Calculated properties

| formula | space group | case | theory | remark | result | experimental value |
|---|---|---|---|---|---|---|
| CdZn3SeS3 | Amm2 | - | rMGGAC | - | electron effective mass 0.21 m₀ | - |
| FeIr2Rh | I-4m2 | - | PET-OMat-S (machine-learned potential) | - | mean atomic volume 13.4 Å3/atom | - |
| rhombohedral LaH2Br | R-3m, rhombohedral | - | M06 | - | calculated E_g^dir 4.489 eV | - |
| monoclinic VMgAsO2F8 | Cm, monoclinic | - | optB88-vdW | - | calculated bandgap 2.13 eV | - |
| Zr5SiN8 | R-3m | - | GLLB-SC | - | electron effective mass 0.44 m₀ | - |
| trigonal ordered Hf0.25Zr0.75Se1.5Te0.5 | P3m1, trigonal | +1.5% biaxial strain parallel to (0001) | HSEsol | - | calculated bandgap 0.15 eV | - |
| ZrTaRu | I4mm | - | r2SCAN meta-GGA | - | 300 K lattice-scattering resistivity in the basal plane 6.832 μΩ-cm; phonon-limited resistivity along the c axis at 300 K 16.37 μΩ-cm; total EPC strength λ 0.176; electron mean free path at 300 K 18.77 nm | - |
| rhombohedral BaSb2Te4 | R-3m, rhombohedral | - | optB86b-vdW | doubtful: the gap is so narrow that the bands may be inverted | electron effective mass 0.12 m₀ | - |
| tetragonal Ni2B | I4/mcm, tetragonal | 8 GPa | HSE12s | - | mean atomic volume 8.2 Å3/atom | Ni2B (I4/mcm) at ambient pressure: volume 8.82 Å³/atom (diffraction) |
| kesterite SnZnCu2Se4 | - | - | HSE06 hybrid DFT | - | calculated E_g^dir 0.871 eV | band gap 1.0 eV (direct) |
| cubic SnAuSb | F-43m, cubic | - | HISS+SOC | - | mean atomic volume 25.7 Å3/atom | - |
| Cs2Na3H5 | C2/m | - | PBEsol+D3 | doubtful | electron effective mass 0.51 m₀ | - |